DFT results

| formula | space group | functional | result | experiment |
|---|---|---|---|---|
| tetragonal HfBaSe$_{2}$S | P4/mmm | r2SCAN+rVV10 | d$_{NN}$(Hf–S) 2.47 Å; d$_{NN}$(Hf–Se) 2.61 Å; d$_{NN}$(Ba–Se) 3.59 Å | - |
| NaHg2MnCl8 | P-1 | HSE06 | max abs(m) in Mn atomic spheres 3.73 μ_B | - |
| tetragonal Zn$_{4}$Au$_{3}$CuSr$_{2}$ | P$\bar{4}$m2 | r²SCAN | DOS(E$_{F}$) 0.41 per eV per atom | - |
| monoclinic C$_{14}$H$_{20}$O$_{8}$ | C2 | r2SCAN with spin–orbit coupling | spin-orbit-induced spin splitting in the valence band 0.00 meV; spin-splitting energy ΔE (CB) 0.00 meV | - |
| triclinic C$_{14}$H$_{14}$O$_{2}$S$_{2}$ | P$\bar{1}$ | r2SCAN with spin–orbit coupling | spin-orbit-induced spin splitting in the valence band 0.00 meV; spin-splitting parameter α of the valence band 0.00 eV Å; spin-splitting energy ΔE (CB) 0.00 meV; conduction-band spin-splitting coefficient α 0.00 eV Å | - |
| tetragonal Sn$_{6}$InRh$_{4}$ | I$\bar{4}$2m | r²SCAN | modulus of elasticity in shear 45.7 GPa; Young's modulus (Y) 121 GPa; Poisson's ratio ν 0.32; ρ$_{calc}$ 8.89 g cm⁻³; modulus of hydrostatic compression 114 GPa; elastic anisotropy index Aᵁ 0.86 | - |
| tetragonal MnCs$_{3}$F$_{5}$ | I4/mcm | r2SCAN+U | formation enthalpy -2.91 eV atom⁻¹ | - |
| NdAuAs2 | Pnma, no. 62 | r²SCAN | Fermi-level DOS projected onto Nd 5d orbitals (per eV per Nd atom) 0.089; Fermi-level DOS projected onto Au 5d orbitals (per eV per Au atom) 0.036; Fermi-level DOS projected onto As 4s orbitals (per eV per As atom) 0.014; Fermi-level DOS projected onto As 4p orbitals (per eV per As atom) 0.14 | - |
| trigonal Ru$_{2}$MgRbO$_{8}$ | P$\bar{3}$ | r²SCAN | saturation magnetisation μ_0M_s 0.18 T; spin polarization ratio at the Fermi level 100 % | - |
| cubic ZnN$_{2}$O$_{6}$ | Pa$\bar{3}$ | r²SCAN | calculated energy gap 3.98 eV | - |
| monoclinic CoCu$_{2}$F$_{6}$ | C2/m | HSE06 | max abs(m) in Co atomic spheres 2.63 μ_B; max abs(m) in Cu atomic spheres 0.81 μ_B | - |
| tetragonal Gd$_{2}$VO$_{8}$As | I$\bar{4}$m2 | HSE06 | calculated smallest direct gap 5.05 eV | - |
| triclinic TcHBrCl$_{6}$ | P1 | r2SCAN+rVV10 | Bader partial charge averaged over Tc sites 1.68 e; Bader partial charge averaged over H sites 0.42 e; Bader partial charge averaged over Br sites 0.19 e; Bader partial charge averaged over Cl sites -0.38 e | - |
| monoclinic UNa$_{5}$O$_{5}$ | C2/m | r2SCAN+U shifted to the HSE06 gap | n$_{b}$(589 nm) 1.75; index of refraction at 6° to the a-axis for a wavelength of 589 nm 1.78; RI at 589 nm (close to the ab-plane normal) 1.80 | - |
| cubic ZrHfBa$_{2}$Se$_{6}$ | Fm$\bar{3}$m | r2SCAN+rVV10 | electron density-of-states effective mass 0.95 mₑ; conduction band effective density of states N$_{c}$ at room temperature 2.3e+19 cm^-3; ΔE to next CB 0.00 eV; effective mass (holes) 0.77 mₑ; valence-band density-of-states effective mass 2.1 mₑ; N$_{v}$ at room temperature 7.9e+19 cm^-3 | - |
| K4NaCe3Se8 | R-3m | r2SCAN+rVV10 | cerium site moment 0.42 μ_B | - |
| Co4TeO8 | P-1 | HSE06 | calculated smallest direct gap 2.37 eV; calculated E$_{g}$^SOC 2.25 eV | - |
| Rb3Ir2H9 | P63/mmc | r²SCAN | electron density-of-states effective mass 2.8 mₑ; conduction band effective density of states N$_{c}$ at room temperature 1.1e+20 cm^-3; ΔE to next CB 0.24 eV; effective mass (holes) 30 mₑ; valence-band density-of-states effective mass 13 mₑ; N$_{v}$ at room temperature 1.2e+21 cm^-3 | - |
| MgRh2Ge | P4/mmm | r²SCAN | EFG V$_{zz}$ (Mg) -0.99 ×10²¹ V/m²; EFG asymmetry (Mg) 0.00; absolute value of the nuclear quadrupole coupling constant of magnesium 4.79 MHz; frequency of the uppermost Mg NQR line 1.44 MHz; EFG V$_{zz}$ (Rh) 3.27 ×10²¹ V/m²; EFG asymmetry (Rh) 0.77 | - |
| orthorhombic MnCs$_{2}$Se$_{2}$ | Ibam | r2SCAN+rVV10 | mean atomic volume 35.6 A^3/atom | volume = 36.33 Å³/atom (diffraction) |
| tetragonal Ru$_{5}$Zr$_{3}$Si$_{2}$ | P4/mbm | r²SCAN | small-sphere absorption in water over the 400–700 nm range 8.4 μm²/μm³; small-sphere absorption in water over the 700–1350 nm range 2.4 μm²/μm³ | - |
| orthorhombic Al$_{5}$Ir$_{6}$Hf | Immm | r²SCAN | plasma energy 4.23 eV; RMS Fermi velocity 6.40 ×10⁵ m/s; resistivity–mean free path product (ρλ) 18.0 ×10⁻¹⁶ Ω m²; minimum plasma frequency 2.64 eV; maximum plasma frequency 6.14 eV; product of resistivity and electron mean free path along the most favourable axis 8.39 ×10⁻¹⁶ Ω m² | - |
| tetragonal MoVAlO$_{6}$ | P4$_{2}$nm | r2SCAN+U | Bader partial charge averaged over Al sites 2.60 e; Bader partial charge averaged over V sites 2.26 e; Bader partial charge averaged over Mo sites 2.72 e; Bader partial charge averaged over O sites -1.26 e | - |
| tetragonal CuBa$_{2}$IO$_{6}$ | I4/mmm | r²SCAN | copper site moment 0.11 μ_B | - |